First-principles data

TaNbO4 (space group Cmmm) (under 10 GPa pressure) was studied in DFT (r2SCAN), where its volume equals 11.4 Å³ per atom.
wurtzite ZnSe (space group P63mc) (-1.5% biaxial strain in the (0001) plane) was studied in DFT-PBEsol, where its lowest optical phonon at the zone centre (negative if imaginary) equals 48.97 cm⁻¹.
Within DFT-PBE, Sr2NiTeO6 (space group I4/m) (+1% uniaxial deformation along [001]) (remark: not the ground state) is found to have a volume of 12.8 Å³ per atom. Experimentally, unstrained Sr2NiTeO6 (C2/m) has a volume of 12.34 Å³/atom (diffraction).
BaCaTi2O6 (space group P4/mmm) was studied in rev-vdW-DF2 (remark: doubtful), where its hole mass (harmonic mean over directions) equals 1.126 m_e.
TiNbRu2 (space group Fm-3m) (under 15 GPa pressure) was studied in DFT-PBE, where its lowest optical phonon at the zone centre (negative if imaginary) equals 195.2 cm⁻¹.
Within PET-OMat-S (machine-learned potential), η-AuSn4 (space group Ccce) is found to have a formation energy of -0.09 eV per atom. When AuSn4 (Aea2) is measured, the formation enthalpy is -39.5 kJ/mol (by solution calorimetry).
Within DFT-PBEsol, sodium hexafluoroyttrate (space group Fm-3m) is found to have a formation energy of -3.13 eV per atom.
SnSiO4 (space group I41md) was studied in DFT-PBEsol, where its density equals 5.811 g/cm³, its mean distance to the nearest neighbour equals 1.813 Å, its lattice constant a equals 6.381 Å, its lattice constant c equals 5.917 Å and its mean distance from the Sn site to its 6 nearest neighbours equals 2.034 Å.